Computed values

Task: estimate the HSE06@PBE result for BiInGa2O6 (R3).
Answer: theoretical E_g 2.95 eV

Task: estimate the GW (G₀W₀@LDA) result for HfSnS2Se2 (P3m1).
Answer: theoretical E_g 0.52 eV

Task: estimate the revPBE result for Ga2NP (P3m1) (biaxial ε_∥ = -3%, (0001) plane).
Answer: theoretical E_g 0.00 eV

Q: What does PBE0 give for α-Si3N4 (P31c)?
A: The theoretical E_g is 6.83 eV.
Measurements on Si3N4 (P31c) find an optical gap of 5.6 eV (powder, diffuse reflectance edge).

Q: What does HSE06@PBE give for ordered Ga0.5AlIn0.5O3 (R3)?
A: The theoretical E_g is 4.94 eV.

Q: What does PW91 give for a 2D sheet of HfVS4?
A: The theoretical E_g is 0.00 eV.

Q: What does DFT (PBEsol) give for Zn2SbAsO7 (C2/m) (in the Zn2VAsO7 lattice)?
A: The theoretical E_g is 1.32 eV.

Q: What does HSE06@PBE give for ordered Ge1.5Si1.5N4 (P-6) (-3% [11-20] uniaxial strain)?
A: The theoretical E_g is 4.79 eV.

Task: estimate the HSE06 hybrid DFT result for ordered Sc0.5Al0.5N (P3m1).
Answer: theoretical E_g 4.53 eV

Q: What does PBE0@PBE give for Ta2O5 (Cmmm) (biaxial ε_∥ = -1.2%, (010) plane)?
A: The theoretical E_g is 4.75 eV.
Measurements on unstrained Ta2O5 (phase not stated) find a band gap of 4.2 eV (300 K).

Task: estimate the HSE06+D3(BJ) result for InGa2As3 (P63mc) (in the InGa2Sb3 lattice).
Answer: theoretical E_g 0.00 eV

Q: What does optB88-vdW give for MgCu2SnS4 (I-4)?
A: The theoretical E_g is 0.38 eV.
Experiment gives MgCu2SnS4 (I-4) a band gap of 1.55 eV (film, optical absorption).

Q: What does LAK give for NiAs-type SnCu (P63/mmc) (+1% uniaxial strain along [0001])?
A: The theoretical E_g is 0.00 eV.

Q: What does DFT (PBEsol) give for famatinite Ga0.75Al0.25As (uniaxially strained by +3% along [100], zero transverse strain)?
A: The theoretical E_g is 0.47 eV.
In the lab, Ga0.75Al0.25As (alloy, F-43m) shows a band gap of 1.81 eV (film, 300 K, direct, reflectivity).

Task: estimate the DFT (PBE) result for Zr2TaMoC4 (C2/m) (biaxial ε_∥ = -3%, (100) plane).
Answer: theoretical E_g 0.00 eV

Task: estimate the rSCAN result for AlNbO4 (P-4m2).
Answer: theoretical E_g 2.65 eV

Task: estimate the HSE06+D3(BJ) result for InBP2 (R3).
Answer: theoretical E_g 0.00 eV

Q: What does DFT (PBEsol) give for a 2D sheet of In6TeSe3S2?
A: The theoretical E_g is 1.65 eV.

Q: What does DFT (PBE) give for Ga5AlP2As4 (R3) (at 2 gigapascals)?
A: The theoretical E_g is 0.83 eV.

Task: estimate the r2SCAN meta-GGA result for ordered GaAs0.25Sb0.75 (Amm2).
Answer: theoretical E_g 0.00 eV
When GaAs0.25Sb0.75 (alloy, F-43m) is measured, the band gap is 0.68 eV (polycrystal, 300 K, optical).

Q: What does DFT (PBEsol) give for Zr3NbN4 (Cmmm) ([001], [010] shear strain component = +1.12%)?
A: The theoretical E_g is 0.00 eV.

Task: estimate the r2SCAN meta-GGA result for ordered Ge0.25Si0.75O2 (C2).
Answer: theoretical E_g 5.33 eV

Q: What does DFT (PBE) give for LiAlS2 (R3m)?
A: The theoretical E_g is 1.57 eV.

Q: What does r2SCAN meta-GGA give for ZnSiN2 (R3m) (biaxial ε_∥ = -2.4%, (0001) plane)?
A: The theoretical E_g is 1.30 eV.

Q: What does HSE03 give for a 2D sheet of SnZrS2Se2 (in the SnPtS2Se2 lattice)?
A: The theoretical E_g is 0.19 eV.

Task: estimate the HSE06 hybrid DFT result for a sheet of WMoS4 (+1.5% biaxial strain in its plane).
Answer: theoretical E_g 1.93 eV

Q: What does HSEsol give for orthorhombic CdTiO3 (Pnma)?
A: The theoretical E_g is 3.67 eV.
Experimentally, it has a band gap of 2.8 eV (powder, diffuse reflectance).

Q: What does HSE06@PBE give for GeBi3SbS7 (P3m1)?
A: The theoretical E_g is 1.12 eV.

Task: estimate the r2SCAN meta-GGA result for PtGe (Pnma) (in the NiGe lattice).
Answer: theoretical E_g 0.00 eV
As measured, unstrained PtGe (B31, Pnma) has a band gap of 0 eV (a metal, no gap).

Q: What does r2SCAN meta-GGA give for ordered W0.25Mo0.75N (P-6m2) ([11-20], [1-100] shear strain component = +3.38%)?
A: The theoretical E_g is 0.00 eV.

Q: What does WC give for NaCuS (P4/nmm) (biaxial ε_∥ = +2%, (001) plane)?
A: The theoretical E_g is 0.30 eV.

Task: estimate the DFT (PBEsol) result for EuYRu4Al6 (P6/mmm) ([1-100], [0001] shear strain component = +2.25%).
Answer: theoretical E_g 0.00 eV